Calculated properties

MgCuO2 (I4mm), on the lattice of MgSnO2 by vdW-DF3-opt2 => density of states within about 0.2 eV of the Fermi level 0.191 states/eV per atom, mean Fermi velocity 6.223 10⁵ m/s
TiWPtCu (Pm) by LDA => density of states within about 0.2 eV of the Fermi level 0.681 states/eV per atom
V4Cu (Fmmm), at 12 GPa by HISS => density of states within about 0.2 eV of the Fermi level 0.707 states/eV per atom
La3Ru2Zn4 (C2/m) by SG4 => density of states within about 0.2 eV of the Fermi level 0.599 states/eV per atom
MoZr2TiN2 (Amm2) by r²SCAN => density of states within about 0.2 eV of the Fermi level 0.526 states/eV per atom
CoPt3 (Pm-3m), +2% biaxial strain in the (110) plane by vdW-DF-cx => density of states within about 0.2 eV of the Fermi level 1.505 states/eV per atom, mean Fermi velocity 3.011 10⁵ m/s, spin polarisation near the Fermi level -43.12 %, largest spin moment on one atom 1.930 μB, energy relative to the unstrained cell 15.78 meV/atom, mean in-plane stress, positive in tension 8.673 GPa [experimental value: unstrained CoPt3 (Pm-3m): ordered moment = 1.64 μB (for Co, polarized neutron diffraction)]
TiAgCoCu (Pmmm) by BLYP => density of states within about 0.2 eV of the Fermi level 0.962 states/eV per atom, mean Fermi velocity 2.507 10⁵ m/s
CaNi4Ga3 (R-3m) by r2SCAN-L => density of states within about 0.2 eV of the Fermi level 0.547 states/eV per atom